Calculated properties

Crystal; Space group; System; Functional; Volume [Å³/atom]; experiment
TiHfN2; P4/mmm, no. 123; at a pressure of 5 GPa; DFT-PBEsol; 10.3; -
Ru4GeSi3; R3, no. 146; [0001] axis strained uniaxially by -1.2%; DFT-PBEsol; 13.1; -
cubic Na3SbSe4; I-43m; -; SevenNet-0 (machine-learned potential); 26.8; volume = 26.38 Å³/atom (diffraction)
Ba2CsPCl2; P-6m2, no. 187; -; DFT (LDA); 34.1; -
AlAg; R-3m, no. 166; [1-100] axis strained uniaxially by -2%; EAM (force field); 16.6; -
MoTiSe4; Imma, no. 74; -; PET-MAD-S 1.6 (machine-learned potential); 21.2; -
NbHf3N4; R-3m, no. 166; -; DFT-PBE; 11.5; -
TaPb2LaO6; C2/m, no. 12; (001) plane strained biaxially by -2.4%; DFT-r2SCAN; 15.3; -
SnCo2GdGe; I4mm, no. 107; -; PET-OMat-S (machine-learned potential); 18.0; -
Bi2SbS3; P-3m1, no. 164; at a pressure of 1.5 GPa; DFT (LDA); 22.5; -
rock-salt MgSe; Fm-3m, no. 225; -; PET-OMat-S (machine-learned potential); 20.9; -
GeBi3SbTe7; P3m1, no. 156; -; rVV10; 34.4; -